Within PBE+D3(BJ), HfSnS2Se2 (P3m1) (at 1 GPa) (remark: without LO-TO splitting) is found to have a highest Γ-point phonon frequency of 332 cm^-1.
cubic CsPbCl3 (Pm-3m) (+0.8% biaxial strain in the (001) plane) was studied in PBE (remark: without LO-TO splitting), where its highest Γ-point phonon frequency equals 120 cm^-1.
MgSiN2 (P3m1) was studied in PBEsol (remark: without LO-TO splitting), where its highest Γ-point phonon frequency equals 1041 cm^-1. Experimentally, MgSiN2 (wurtzite-derived orthorhombic, Pna21) has a highest zone-centre phonon of 1026 cm⁻¹ (powder, Raman).
3R-WS2 (R3m) (at 4.5 GPa) was studied in PBE+D3(BJ) (remark: without LO-TO splitting), where its highest Γ-point phonon frequency equals 441 cm^-1. In experiments on WS2 (P63/mmc), the highest zone-centre phonon is 438 cm⁻¹ (at 300 K, by infrared reflectance, on a pressed pellet).
Within PBEsol, CaF2-type NiSi2 (-2% uniaxial strain along [001]) (remark: without LO-TO splitting) is found to have a highest Γ-point phonon frequency of 355 cm^-1.
RbLiTi4O8 (F-43m) was studied in MACE-MPA-0 (machine-learned potential) (remark: without LO-TO splitting), where its highest Γ-point phonon frequency equals 720 cm^-1.
Within SevenNet-l3i5 (machine-learned potential), YSc4Al2N7 (I4mm) (remark: without LO-TO splitting) is found to have a highest Γ-point phonon frequency of 780 cm^-1.
Within PET-OMAD-S (machine-learned potential), BaSrPd4Sb4 (C2/m) (remark: without LO-TO splitting) is found to have a highest Γ-point phonon frequency of 190 cm^-1.
Within PBEsol, fluorite-type LaH2 (Fm-3m) (remark: without LO-TO splitting) is found to have a highest Γ-point phonon frequency of 962 cm^-1.
Within PBEsol, vacancy-ordered double perovskite Cs2TeCl6 (Fm-3m) (-1.5% uniaxial strain along [110]) (remark: without LO-TO splitting) is found to have a highest Γ-point phonon frequency of 279 cm^-1. As measured, unstrained Cs2TeCl6 (Fm-3m) has a highest zone-centre phonon of 289 cm⁻¹ (single crystal, Raman).
Pt3Cu3Al2 (R-3m) was studied in EAM (force field) (remark: doubtful: it relaxed to a cell whose proportions differ from the given one's by over 8%; without LO-TO splitting), where its highest Γ-point phonon frequency equals 280 cm^-1.
Al3Te4 (Fd-3m) was studied in MACE-MPA-0 (machine-learned potential) (remark: without LO-TO splitting), where its highest Γ-point phonon frequency equals 304 cm^-1.
Ti2N2ClBr (Pmm2) was studied in PET-OMat-S+D3(BJ) (machine-learned potential) (remark: without LO-TO splitting), where its highest Γ-point phonon frequency equals 633 cm^-1.
Within PBE, SrAl4 (I4/mmm) (+3% uniaxial strain along [001]) (remark: without LO-TO splitting) is found to have a highest Γ-point phonon frequency of 334 cm^-1.
Within PET-OMat-S (machine-learned potential), YRu2Si2 (I4/mmm) (remark: without LO-TO splitting) is found to have a highest Γ-point phonon frequency of 391 cm^-1.
Within r²SCAN, hcp Ti (+1.5% uniaxial strain along [1-100], other dimensions held) (remark: without LO-TO splitting) is found to have a highest Γ-point phonon frequency of 163 cm^-1.
Al2AsSb (P3m1) was studied in PET-MAD-S 1.6 (machine-learned potential) (remark: without LO-TO splitting), where its highest Γ-point phonon frequency equals 351 cm^-1.
TiNF (F-43m) was studied in PET-MAD-S 1.6+D3(BJ) (machine-learned potential) (remark: without LO-TO splitting), where its highest Γ-point phonon frequency equals 558 cm^-1.
Within PBEsol, WMo (Cmmm) (+0.8% biaxial strain in the (100) plane) (remark: without LO-TO splitting) is found to have a highest Γ-point phonon frequency of 243 cm^-1.
Within PBE, a two-dimensional (2D) nanosheet of HfSSe (+3.2% uniaxial strain along a shortest lattice vector, other dimensions held) (remark: without LO-TO splitting) is found to have a highest Γ-point phonon frequency of 296 cm^-1.
Within PBEsol, rock-salt TiN (Fm-3m) (-2% uniaxial strain along [001]) (remark: without LO-TO splitting) is found to have a highest Γ-point phonon frequency of 598 cm^-1.
A two-dimensional (2D) nanosheet of GeC was studied in PBEsol (remark: without LO-TO splitting), where its highest Γ-point phonon frequency equals 866 cm^-1.
Within PBE, InGaP2 (P3m1) (+0.8% biaxial strain in the (0001) plane) (remark: without LO-TO splitting) is found to have a highest Γ-point phonon frequency of 336 cm^-1. Experiment gives unstrained InGaP2 (alloy, F-43m) a highest zone-centre phonon of 372 cm⁻¹ (infrared transmission).
Within r²SCAN, orthorhombic BaF2 (Pnma) (remark: without LO-TO splitting) is found to have a highest Γ-point phonon frequency of 338 cm^-1. As measured, BaF2 (fluorite, Fm-3m) has a highest zone-centre phonon of 240.9 cm⁻¹ (single crystal, 300 K, Raman spectroscopy).